Computed values

HgMg2Se5Zn2 (space group Cmc21), temperature: 300 | r²SCAN+rVV10 | maximum directional lattice thermal conductivity at room temperature from the Boltzmann transport equation with r2SCAN 2.68 W m⁻¹ K⁻¹ | average lattice thermal conductivity κL at room temperature without isotope scattering (Boltzmann transport equation, r2SCAN) 1.95 W m⁻¹ K⁻¹ | four-phonon contribution to the total scattering rate of heat-carrying phonons at room temperature (BTE, r2SCAN) 19.2 % | mean free path above which phonons carry half of the heat at room temperature (Boltzmann transport, r²SCAN) 20.7 nm | BTE-calculated LTC along the a axis at room temperature using r2SCAN 1.36 W m⁻¹ K⁻¹ | lattice thermal cond. κ_latt ∥ b (T = 300 K, r2SCAN, Boltzmann eq.) 1.68 W m⁻¹ K⁻¹
PbSnSe2 (space group R-3m) | r2SCAN | formation energy from the elements -0.54 eV/atom
AlS4Y5(310) surface (space group I4/m) | r2SCAN | electron work function 2.97 eV
B2Gd3Ni7 (space group P63/mmc) | r²SCAN, with independent particles | film extinction coefficient at 365 nm 2.80 | film RI at 365 nm 2.30
ZrTiN2 (space group P4/mmm) | r2SCAN | smallest principal value of the phonon-limited resistivity tensor at room temperature 22.09 μΩ·cm
Ca2O8Sn3 (space group P63mc) | r2SCAN | theoretical energy gap 2.84 eV
NTaTi (space group P3m1) | Ziman's formula (on r²SCAN's electron-phonon coupling, with PBEsol's spin-orbit correction) | d ln ρe-ph/dT at room temperature (r2SCAN, SOC-corrected where applicable) 0.437 % per K
LuO6Sb3 (space group R-3) | r2SCAN | formation energy from the elements -1.95 eV/atom
AsBr2K5S4(011) surface (space group Amm2) | r²SCAN+rVV10 | surface energy σ 0.24 J m⁻²
AgCdCuSiTe4 (space group I-4) | r²SCAN's bands fitted to HSE06's (with spin-orbit coupling) | SOC-included HSE06 gap of the input bands 1.11 eV
YCo4Ge6 (space group I-42m) | r2SCAN | increase in Raman shift of the highest-energy Raman-allowed mode under a linear compression of 1% 21.4 cm-1
Ti3OsB4 (space group Amm2) | r2SCAN | volume 10.1 Å^3/atom
Mg2SiO4 (space group Fd-3m) | HSE06 | theoretical energy gap 6.99 eV [experimental value: Mg2SiO4 (forsterite, Pnma): band gap = 8.8 eV]
GePtZn (space group F-43m) | r2SCAN | compression modulus 133 GPa
HgMgTe2(001) surface (space group P-4m2) | r2SCAN | surface energy σ 0.14 J m⁻²
Mn3Pd7 (space group C2/m) | r²SCAN+rVV10 | volume 14.7 Å^3/atom
CuNa3O2 (space group P42/mnm) | r2SCAN | formation energy from the elements -1.24 eV/atom
1:2 ordered perovskite barium calcium niobate | r²SCANh, of the electrons alone, at long wavelengths | linear birefringence 0.042 | n 2.053
Au9Sr2Zn3 (space group C222) | r²SCAN+rVV10 | theoretical energy gap 0.00 eV
CsF2Na (space group P4/nmm) | r²SCAN+rVV10 | formation energy from the elements -2.93 eV/atom
Sn2O3 (tin sesquioxide) (space group R-3) | ensemble Monte Carlo (on r²SCAN's valleys corrected by HSE06) | electron mobility parallel to the electric field (Monte Carlo) 100 cm² V⁻¹ s⁻¹ | average carrier energy for electrons under a 300 kV/cm applied field 0.086 eV | electron v_avg from x = 0 to 50 nm under an applied field of 300 kV/cm 1.09 10⁷ cm/s | electron vd (300 kV/cm) 1.12 10⁷ cm/s
chalcopyrite copper aluminum ditelluride | Meep, on r²SCAN with the gap of HSE06 | WGP extinction ratio at 193 nm 24.8 dB | transmission of the wire grid at 193 nm 34 %
BaCd2O3 (space group Immm) | HSE06 | theoretical Eg (direct) 2.26 eV | theoretical band gap including spin-orbit coupling 1.56 eV
Mo2RuV3 (space group Cmmm) | linear response in r²SCAN | r2SCAN electron-phonon coupling constant λ including any spin-orbit correction 0.32
CsSbF6 (cesium hexafluoroantimonate) (space group R-3) | optB86b-vdW | volume 18.0 Å^3/atom [experimental value: volume = 18.62 Å³/atom (diffraction)]
Cd2SeTe2Zn (space group I-4m2) | r²SCAN+rVV10 | modulus of rigidity (G) 17 GPa | Young's modulus of elasticity 46 GPa
Ag2CrF8(10-1) surface (space group P-1) | r2SCAN | surface energy σ 0.12 J m⁻²
Hg2SnSiP4 (space group I-4) | r2SCAN | volume 23.2 Å^3/atom
Ga3GePd4 (space group R3) | r²SCAN with the coupling to phonons | electronic heat capacity coefficient calculated with r2SCAN, after any correction for spin-orbit interaction 4.54 mJ/(mol K²)
HfNb3C4 (space group C2/m) | r2SCAN | r2SCAN resistivity of a square wire of width 8 nm at room temperature 37.9 μΩ·cm
Ga2Mn6Sn4Th(0001) surface (space group P6/mmm) | r2SCAN | electron work function 4.74 eV
CrIn3O6 (space group R-3) | r²SCAN+DMFT at 600 K with no U on the anions, paramagnetic, at long wavelengths | n(ω→0) from DMFT 2.275